Computed values

Within GGA-PBEsol, B<sub>6</sub>AsSb<sub>5</sub> in Cm, monoclinic is found to have a hole mass (harmonic mean over directions) of 0.213 m_e.

SnGe<sub>2</sub>Te<sub>3</sub> in Cm, monoclinic was studied in GGA-PBE, where its formation energy equals -0.14 eV per atom.

RuWO<sub>5</sub> in Amm2, orthorhombic was studied in vdW-DF-cx (remark: doubtful: it includes the strain energy of another functional's geometry), where its formation energy equals -1.62 eV per atom.

Within r²SCAN, Ti<sub>2</sub>AlC MAX phase is found to have a density of states within about 0.2 eV of the Fermi level of 0.329 states/eV per atom.

BaCaHf<sub>2</sub>O<sub>6</sub> in Pmm2, orthorhombic was studied in GGA-PBE (remark: doubtful), where its hole mass (harmonic mean over directions) equals 1.629 m_e.

Sr<sub>2</sub>LuNbO<sub>6</sub> in Amm2, orthorhombic was studied in LDA, where its volume equals 13.8 Å³ per atom.

Sn<sub>2</sub>Ge<sub>2</sub>SeS<sub>2</sub>Te in Pm, monoclinic (uniaxial ε_[001] = +1.6%, ε<sub>⊥</sub> = 0) was studied in rev-vdW-DF2, where its mean electron effective mass equals 0.47 electron masses.

Within HSE06@PBE, Tl2As2SnS6 in P-3 is found to have a theoretical band gap of 1.68 eV. When it is measured, the optical gap is 1.68 eV (at an unstated temperature, by diffuse reflectance).

Within PET-OMat-S+D3(BJ) (machine-learned potential), WMoS<sub>2</sub>Se<sub>2</sub> in P3m1, trigonal (-2% isotropic strain within the (0001) plane) (remark: without LO-TO splitting) is found to have a highest zone-center phonon frequency of 447 cm⁻¹.

K<sub>2</sub>CoO<sub>2</sub> in P2<sub>1</sub>/c, monoclinic was studied in PBE+U, where its volume equals 19.9 Å³ per atom.

Within GGA-PBE, an ultrathin sheet of ZrS<sub>2</sub> (+4% uniaxial strain along the shortest lattice vector, other dimensions fixed) is found to have an energy relative to the unstrained cell of 13.34 meV/atom and a uniaxial stress, positive in tension of 2.681 N/m.

Within PET-OMAD-S (machine-learned potential), InGaAsSb in Pmm2, orthorhombic is found to have an elastic Debye temperature of 229.1 K.